First-principles data

With MS-B86bl, we obtain for tetragonal Pr2O2Te (praseodymium oxytelluride) [I4/mmm] a calculated energy gap of 0.00 eV. Experiment gives it an optical gap of 2.6 eV (roughly, at an unstated temperature, from a diffuse-reflectance Tauc plot, on a powder).
With LDA, we obtain for the (1 0 0) surface plane of orthorhombic AgAlO2 (silver aluminate) [Pna21] (slab thickness = 10.7 Å) a calculated energy gap of 0.69 eV. Measurements on bulk AgAlO2 (orthorhombic β, Pna21) find a band gap of 2.95 eV.
Calculations on a tetragonal Co5Si(1 0 1) slab [P4/mmm] (slab thickness = 7.4 Å) with HSE06 yield a calculated energy gap of 0.00 eV.
Calculations on the (100) surface of In5PAs4 [I4/mmm] (4.0 Å film) with HSE06 yield a calculated energy gap of 0.00 eV.
Calculations on the (100) surface of La5AuSn2 [Pbam] (12.1 Å film) with r²SCAN+SOC yield a calculated energy gap of 0.00 eV.
Calculations on a tetragonal ZrMnPt2(1 0 0) slab [I-4m2] (slab thickness = 3.9 Å) with PBEsol yield a calculated energy gap of 0.00 eV.
Calculations on a (100) film of Au2Cu8Ge (about 13 Å thick (on the ordered crystal's own axes), with Hg for the outermost Au) with LDA yield a calculated energy gap of 0.00 eV.
Calculations on TaCu2Al [P4/mmm] with HSE06 yield a calculated energy gap of 0.00 eV.
Calculations on monoclinic PtNiCu2Al6 [Cm] with HSE06 yield a calculated energy gap of 0.00 eV.
With HSE06, we obtain for a tetragonal Mg2STe(1 1 0) slab [I-42d] (slab thickness = 8.6 Å) a calculated energy gap of 3.45 eV.
Calculations on a thin film exposing the (001) face of Pb2RuBiO6 (about 8 Å thick, orientation given in the ordered crystal's axes, with tin in place of the outermost lead) with LDA yield a calculated energy gap of 0.00 eV.
With HSE12, we obtain for the (1 0 0) surface plane of orthorhombic HfO2 (hafnium oxide) [Pmn21] (slab thickness = 8.5 Å) a calculated energy gap of 4.88 eV. As measured, bulk HfO2 (phase not stated) has a band gap of 5.8 eV (approximate value).
Calculations on the (100) surface of BaPd2GeAs [I4/mmm] (4.4 Å film) with r2SCAN yield a calculated energy gap of 0.00 eV.
Calculations on monoclinic In3Ga2P5 [Cm] with HSE06 yield a calculated energy gap of 1.47 eV.
Calculations on monoclinic ZrTi4Ir [C2/m] with LDA yield a calculated energy gap of 0.00 eV.
Calculations on a thin film exposing the (110) face of Zr3NbPd2 (roughly 10 Å in thickness, a {110} face of the cubic parent, outermost palladium substituted with copper) with PBEsol yield a calculated energy gap of 0.00 eV.
Calculations on a tetragonal HfNb2Ga2(1 0 0) slab [P4/mbm] (slab thickness = 14.0 Å) with r2SCAN yield a calculated energy gap of 0.00 eV.
With HSEsol, we obtain for a hexagonal Ca2Cu2AsSb(11-20) slab [P-6m2] (slab thickness = 6.4 Å) a calculated energy gap of 0.98 eV.
With HSEsol, we obtain for a hexagonal Sr2PdCuAs2(11-20) slab [P-6m2] (slab thickness = 4.2 Å) a calculated energy gap of 0.00 eV.
With PBEsol, we obtain for a hexagonal YbNiAl(10-10) slab [P-62m] (slab thickness = 17.1 Å) a calculated energy gap of 0.00 eV.
With r²SCAN+rVV10, we obtain for triclinic In4HfSn2O12 [P1] a calculated energy gap of 2.31 eV.
Calculations on a rhombohedral Ta7V6(10-11) slab [R-3m] (slab thickness = 8.6 Å) with HSE12 yield a calculated energy gap of 0.00 eV.
Calculations on a hexagonal ZrNi2Sn(10-10) slab [P63/mmc] (slab thickness = 11.0 Å) with HSEsol yield a calculated energy gap of 0.00 eV. In the lab, bulk ZrNi2Sn (Heusler, Fm-3m) shows a band gap of 0 eV (a metal, no gap).
Calculations on a trigonal MgZn2O3(11-20) slab [P-3m1] (slab thickness = 4.5 Å) with HISS yield a calculated energy gap of 1.97 eV. As measured, MgZn2O3 (alloy, P63mc) has a band gap of 3.99 eV (film, optical transmission).
With MS-PBEl, we obtain for monoclinic In3Ga3P4Sb2 [Cm] a calculated energy gap of 0.20 eV.
With HSE06, we obtain for ZnHg3V4O14 [C2] a calculated energy gap of 3.15 eV.
With optB86b-vdW, we obtain for tetragonal SrScPt2Zn [I-4m2] a calculated energy gap of 0.00 eV.
Calculations on a tetragonal Sr4PbS5(1 0 0) slab [I4/mmm] (slab thickness = 4.2 Å) with HSE06 yield a calculated energy gap of 3.04 eV.
Calculations on a monoclinic Sr4Cu2Al3(1 1 0) slab [C2/m] (slab thickness = 7.8 Å) with HSEsol yield a calculated energy gap of 0.00 eV.
With HISS, we obtain for the (110) surface of FrK2As [Fm-3m] (8.8 Å film) a calculated energy gap of 0.31 eV.
With HSE12, we obtain for triclinic Be4Sn4P4Bi3Sb [P1] a calculated energy gap of 0.64 eV.
Calculations on Ta3NbS8 [Immm] with HSE06 yield a calculated energy gap of 0.00 eV.